DFT results

At the DFT-r2SCAN level, beta-MoB₂ ((0001) biaxial strain, ε = +0.5%) shows a calculated E_gap of 0.0 eV. In the lab, unstrained MoB2 (hexagonal, P6/mmm) shows a band gap of 0 eV (metallic, no gap). According to r2SCAN+D3(BJ)-ATM, Hf₂CO (R3m, No. 160) (with the lattice vectors of Hf₂CN) (remark: doubtful) has an average vF of 3.467 10⁵ m/s. According to PBEsol+D3(BJ), zincblende CdSe ((111) biaxial strain, ε = +2.4%) has an electron band mass of 0.04 mₑ. When CdSe (F-43m) is measured, the electron mass is 0.119 m_e (film, doped, 10.5 nm, 4.2 K, cyclotron resonance). At the DFT-PBEsol level, HfTaCN (P3m1) shows a crystal density of 14.29 g/cc, a ⟨dNN⟩ of 2.216 angstrom, a unit-cell parameter a of 3.096 angstrom, a lattice parameter c of 5.395 angstrom and a mean distance d_avg of the 6 nearest atoms from the Hf site of 2.266 angstrom.